DFT results

CsCNO (Pnma), (010) surface, 9.6 Å film / PBE+D4 / electron affinity: 1.02 eV
GaNb2C (P63/mmc, No. 194), (10-10) surface plane, 10.7 Å thick / DFT (LDA) / surface energy: 3.17 J/m2
Mo4Se5S3 (Cm), neutral S vacancy (site 3 of 3), 24-atom cell, from the pure elements / PET-OMat-S (machine-learned potential) (remark: doubtful: it includes the strain energy of another functional's geometry) / formation energy: 3.06 eV
HfZrPtS6, neutral Hf-on-Pt antisite in a sheet, 36-atom cell / vdW-DF2 / electron affinity: 5.29 eV
3R-MoSe2 (R3m) / rev-vdW-DF2 / volume: 21.1 Å³/atom
Sn2SSe (P21/m, No. 11), atomically thin sheet, number of layers: 1 / PBE0@PBE / electron affinity: 2.85 eV
TaZr2C (P63/mmc, No. 194), neutral missing C atom, 32 atoms per supercell, pure elements as reference / PET-OMAD-S (machine-learned potential) / formation energy: 2.05 eV
ε-InSe, atomically thin sheet, 3-layer / PBE0@PBE / computed smallest direct gap: 1.937 eV [experimental value: InSe (P-6m2): optical gap = 2.84 eV (film, 1 layer, 300 K, photoluminescence)]
PbTiO3 (Amm2) / DFT (PBE) / computed band gap: 2.24 eV
Mo2WSi6 (C222, No. 21), (001) surface plane, 19.7 Å thick / DFT (PBE) / work function: 4.18 eV
Al, (110) film, about 7 Å thick, with In for the outermost Al / DFT (PBEsol) / work function: 3.96 eV
PdPTe (Cm, No. 8) / DFT (LDA) / lattice constant a: 6.905 Å / lattice constant b: 3.630 Å / lattice constant c: 4.604 Å